DFT results

| crystal | symmetry | system | method | result | measured |
|---|---|---|---|---|---|
| InAuPa | F-43m, no. 216 | - | r2SCAN | formation energy from the elements -0.36 eV per atom | - |
| FeTiSb | P4$_2$/mmc, no. 131 | - | r2SCAN | incompressibility 94 GPa | - |
| TlGa$_9$O$_{10}$H$_{10}$F$_{20}$ | P-1, no. 2 | gap: G0W0, wavelength: 589, thickness: 500 | G0W0 from r2SCAN | calculated G₀W₀ quasiparticle gap to which the spectrum is aligned 6.64 eV | - |
| Ti$_8$Al$_3$N$_7$ | R-3m, no. 166 | point defect $\mathrm{V_{Al}}^{0}$, Al-rich regime | r2SCAN | defect formation energy 2.45 eV | - |
| AgCu3O4 | Cmmm | - | r2SCAN | mass density 6.42 g/cm^3; formation energy with respect to competing phases 24 meV atom⁻¹; cohesive energy (E$_{coh}$) 3.86 eV per atom; total DOS at the Fermi energy 0.31 per eV per atom | - |
| ZrSe | I4$_1$md, no. 109 | (110) surface | r2SCAN | workfunction 3.06 eV | - |
| Na$_2$MoO$_4$ (sodium molybdate) | Fd-3m, no. 227 | - | r2SCAN+U | incompressibility 60 GPa | - |
| PtBiTe | Pca2$_1$, no. 29 | - | r2SCAN | incompressibility 95 GPa | - |
| V$_2$TiO$_7$ | Pa-3, no. 205 | - | r2SCAN+U | formation energy from the elements -2.61 eV per atom | - |
| TaK$_3$Te$_4$ | Pmn2$_1$, no. 31 | - | r2SCAN+rVV10 | atomic volume 40.2 A^3/atom | - |
| Pd$_2$Ta | Immm, no. 71 | (110) surface | r2SCAN | surface energy per unit area 2.04 J m⁻² | - |
| La19Ir4In17 | P4/m | - | r2SCAN | mass density 7.62 g/cm^3; formation energy with respect to competing phases 19 meV atom⁻¹; cohesive energy (E$_{coh}$) 4.29 eV per atom; total DOS at the Fermi energy 0.65 per eV per atom | - |
| ordered In$_{0.75}$Ga$_{0.25}$P | I-42m, no. 121 | - | HSE06 | calculated bandgap 1.61 eV | In0.75Ga0.25P (P63mc): band gap 1.6 eV (nanostructure, 10 K, photoluminescence assigned to band-to-band emission) |
| ordered Cd$_{0.25}$Zn$_{0.75}$Te | I-42m, no. 121 | - | a fit to the RPA's screening (on r2SCAN's bands) | reciprocal screening length 1.16 Å⁻¹ | - |
| Sr3B2N4 | Fd-3m | - | r2SCAN | magnetic moment per atom 0.00 μB per atom | - |
| ZnBeGe2N4 | I-4 | - | r2SCAN+rVV10 | shear modulus G 124 GPa; Young modulus 309 GPa | - |